Simulation summary

Formula & Space group & System & Theory & Remark & Result & expt. \\
\hline
ZnHg4S5 & I-4m2 & - & MACE-MPA-0 (machine-learned potential) & - & formation enthalpy -0.26 eV atom⁻¹ & - \\
Ga5AlN6 & R3 & +0.5% uniaxial strain along [0001] & r²SCAN & - & average transverse strain -0.095 % & - \\
TaNbCN & Pm & - & PW91 & - & density of electronic states g(E) within roughly 0.2 eV on either side of the Fermi level 0.555 states/eV per atom & - \\
zinc-blende GaAs & - & - & SCAN & - & volume 22.8 Å3/atom & volume = 22.59 Å³/atom (diffraction) \\
Co$_{2}$GeSi & P2$_{1}$, monoclinic & ε$_{biax}$ = +3% in the (001) plane & GGA-PBEsol & - & maximum first-shell bond length around silicon 2.838 Å; ε$_{zz}$ (z normal to the (001) plane) -2.324 % & - \\
HfMo$_{2}$Cr & P2/m, monoclinic & - & GGA-PBE & - & density of electronic states g(E) within roughly 0.2 eV on either side of the Fermi level 0.899 states/eV per atom; average v$_{F}$ 4.217 10⁵ m/s & - \\
Zr$_{3}$HfO$_{8}$ & C2/c, monoclinic & - & GGA-PBEsol & - & relative energy E$_{rel}$ (reference: P$\bar{4}$m2 ordering) -0.171 meV atom⁻¹ & - \\
MgZn$_{3}$O$_{4}$ & Cc, monoclinic & - & GGA-PBEsol & - & relative energy E$_{rel}$ (reference: Pc ordering) 0.132 meV atom⁻¹ & - \\
Ag$_{2}$TaNbO$_{6}$ & R3, rhombohedral & - & GGA-PBEsol & - & formation enthalpy -1.99 eV atom⁻¹ & - \\
Ga2Al5As7 & C2 & -1.5% biaxial strain in the (100) plane & GGA-PBEsol & - & m$_{h}$* (harmonic average over directions) 0.196 mₑ; energy relative to the unstrained structure 4.144 meV atom⁻¹; mean in-plane stress σ$_{∥}$ (positive = tensile) -1.903 GPa & - \\
SrZn$_{2}$Ge$_{2}$ & I4/mmm, tetragonal & at a pressure of 0.5 GPa & MACE-MPA-0 (machine-learned potential) & - & volume 20.7 Å3/atom & - \\
Ta3Si3C5 & Cm & - & GGA-PBEsol & - & volume 10.5 Å3/atom & - \\
ZrPtSe$_{4}$ & P2/m, monoclinic & uniaxially strained by +1.5% along [100] & PBE+D3(BJ) & - & theoretical band-gap energy 0.00 eV & - \\
AgAl & Fd$\bar{3}$m, cubic & - & GGA-PBEsol & without LO-TO splitting & highest phonon wavenumber at q = 0 (without LO–TO splitting) 232 cm⁻¹ & - \\
alpha-NiS & P6$_{3}$/mmc, hexagonal & starting from the P$\bar{3}$m1 structure & GGA-PBE & - & density of electronic states g(E) within roughly 0.2 eV on either side of the Fermi level 0.668 states/eV per atom; average v$_{F}$ 3.310 10⁵ m/s & - \\
Ca$_{6}$BiPbN$_{2}$ & Fm$\bar{3}$m, cubic & - & DFT-LDA & - & bulk modulus B$_{0}$ 60 GPa & - \\
KTiSe2 & R3m & - & r²SCAN & - & theoretical band-gap energy 0.00 eV & - \\
Pb$_{3}$C$_{2}$Ge & P3m1, trigonal & - & rev-vdW-DF2 & - & density of electronic states g(E) within roughly 0.4 eV on either side of the Fermi level 0.369 states/eV per atom & - \\
AlBAs2 & R3m & - & r²SCAN & - & volume 18.3 Å3/atom & - \\
CaLa$_{2}$TiO$_{6}$ & P2$_{1}$/c, monoclinic & uniaxially strained by +0.75% along [010] & GGA-PBEsol & doubtful: the differences between the cells may be largely numerical noise or rounding & electron effective mass m* 1.66 mₑ & - \\
β-BiFeO$_{3}$ & - & - & GGA-PBE & - & net spin moment 0.76 μ_B/atom & BiFeO3 (perovskite): saturation moment per atom = 0.01 μB (in a saturating field, 5 K, weak ferromagnetism of canted antiferromagnet, epitaxial film, SQUID magnetometry) \\
Ba$_{2}$LuNi$_{3}$O$_{7}$ & Pmmm, orthorhombic & - & PBE+U & - & net spin moment 0.39 μ_B/atom & - \\
TaNbN$_{2}$ & P$\bar{6}$m2, hexagonal & - & PET-OMAD-S (machine-learned potential) & - & polycrystalline shear modulus in the Voigt-Reuss-Hill approximation 178.7 GPa; VRH Young's modulus 448.7 GPa; elastic modulus C$_{11}$ 525.9 GPa; elastic modulus C$_{12}$ 202.8 GPa; elastic modulus C$_{13}$ 188.4 GPa; elastic modulus C$_{33}$ 536.3 GPa & - \\
CuSnO$_{2}$ & P4mm, tetragonal & - & PBE+D3(BJ) & - & density of electronic states g(E) within roughly 0.2 eV on either side of the Fermi level 0.393 states/eV per atom; average v$_{F}$ 3.505 10⁵ m/s & - \\